First-principles data

[rigid-ion Morse (force field)] ordered Mg₀.₂Zn₀.₈O in No. 12, -1% biaxial strain in the (001) plane: volume per atom = 9.0 Å³ per atom
[PBE] Sr₂SnRuO₆ in No. 12: magnetic moment = 0.20 Bohr magnetons per atom
[GW (G₀W₀@PBEsol)] AlBN₂ in No. 25: theoretical lowest direct band-gap energy E_dir = 4.298 eV
[PBEsol] zinc-blende FeN, -2.4% biaxial strain in the (001) plane: lowest optical-branch frequency at the BZ center (negative for an imaginary mode) = 664.1 cm^-1
[LDA] TaVNbCN₂ in No. 38, -1.5% biaxial strain in the (010) plane: density of states N(E) averaged over approximately E_F ± 0.4 eV = 0.323 states/eV per atom
[GW (G₀W₀@PBE)] BiAlO₃ in No. 99: theoretical energy gap = 2.84 eV
[HSE06] Ni₃CdGe₄O₈ in No. 6 (remark: not the ground state): magnetic moment = 0.38 Bohr magnetons per atom
[vdW-DF-cx] TaVO5 in I4mm (remark: doubtful: it includes the strain energy of another functional's geometry): E_form = -2.44 eV atom⁻¹
[PBE+D3(BJ)] Sn₃ReS₈ in No. 187, on the lattice of Mo3ReS8: magnetic moment = 0.04 Bohr magnetons per atom
[r2SCAN] Pb3Ti2SnO9 in Cm: E_form = -2.25 eV atom⁻¹
[LDA] YScN₂ in No. 166 (remark: doubtful: it includes the strain energy of another functional's geometry): energy relative to the P4/mmm ordering = -37.76 meV atom⁻¹
[PBE] ordered Zn₀.₅Cd₀.₅Se in No. 156, +2.4% biaxial strain in the (0001) plane: hole conductivity effective mass (directional harmonic mean) = 0.204 m_e, total energy per atom referenced to zero strain = 7.876 meV atom⁻¹, average in-plane stress (tensile positive) = 2.006 GPa
[PBEsol] Mg₂CdO₃ in No. 164, on the lattice of Mg2ZnO3: conduction-band effective mass = 0.33 m_e
[r2SCAN] K₂LiSbCl₆ in No. 225: volume per atom = 27.2 Å³ per atom
[SCAN] Zr₃CrN₄ in No. 221: density of states N(E) averaged over approximately E_F ± 0.2 eV = 0.309 states/eV per atom, spin polarization P close to the Fermi level = 16.78 %, largest atomic spin magnetic moment = 3.280 μ_B
[LDA] MnNiAl in P63/mmc, -1% uniaxial strain along [1-100]: density of states N(E) averaged over approximately E_F ± 0.2 eV = 0.699 states/eV per atom, spin polarization P close to the Fermi level = -38.89 %, largest atomic spin magnetic moment = 2.925 μ_B
[PBE] TiTaC₂ in No. 166: ρ_calc = 9.791 g/cm^3, average nearest-neighbor distance ⟨d_NN⟩ = 2.199 Å, a = 3.123 Å, cell parameter along the c axis = 30.46 Å, average distance from the Ti site to its 6 nearest neighbors = 2.192 Å
[PBEsol] HgS in No. 63: density of states N(E) averaged over approximately E_F ± 0.4 eV = 0.356 states/eV per atom
[HSE06] ScPb₂NbO₆ in No. 123: theoretical lowest direct band-gap energy E_dir = 2.357 eV [expt.: ScPb2NbO6 (alloy, Pm-3m): band gap = 3.2 eV (optical absorption edge)]
[GLLB-SC] Li₂ZnSnSe₄ in No. 82, -1% biaxial strain in the (001) plane: hole conductivity effective mass (directional harmonic mean) = 0.524 m_e
[PBEsol] Sr₆SnGeO₂ in No. 51, Pmma order with 67% unlike pairs: volume per atom = 25.8 Å³ per atom
[PBEsol] KMgAs in No. 129: volume per atom = 26.3 Å³ per atom
[PBE] beta-NaS in No. 194, -3% biaxial strain in the (11-20) plane: hole conductivity effective mass (directional harmonic mean) = 0.866 m_e
[PBEsol] ordered Hf₀.₅Ti₀.₅S₂ in No. 166: theoretical energy gap = 0.00 eV
[PET-MAD-S 1.6 (machine-learned potential)] K₂PdC₂ in No. 164, -1.2% uniaxial strain along [0001]: volume per atom = 23.5 Å³ per atom
[PBEsol] α-FeF₃, +3.38% shear strain between [11-20] and [1-100] (remark: doubtful): hole conductivity effective mass (directional harmonic mean) = 1.339 m_e
[LAK] NaGaP2S7 in C2: theoretical energy gap = 2.57 eV
[SevenNet-l3i5 (machine-learned potential)] ZrSiC2 in P63mc: c44 = 21.98 GPa, Voigt-Reuss-Hill Poisson ratio ν_VRH = 0.359, polycrystalline P-wave velocity = 6.877 km/s, polycrystalline shear wave velocity = 3.226 km/s, elastic Debye temperature θ_D = 450.2 K
[GFN1-xTB (tight binding)] C in No. 166, -0.5% uniaxial strain along [1-100]: theoretical energy gap = 0.00 eV [expt.: unstrained C (diamond, Fd-3m): band gap = 5.47 eV (300 K)]
[MACE-MPA-0 (machine-learned potential)] CuZr in No. 8, +1.2% biaxial strain in the (100) plane: total energy per atom referenced to zero strain = 1.221 meV atom⁻¹, average in-plane stress (tensile positive) = 0.948 GPa
[MACE-MPA-0 (machine-learned potential)] Fe5Co3B4 in Cm, -0.8% biaxial strain in the (010) plane: total energy per atom referenced to zero strain = 1.717 meV atom⁻¹, average in-plane stress (tensile positive) = -3.919 GPa
[PBE] Li₅GeP₃ in No. 15: volume per atom = 16.7 Å³ per atom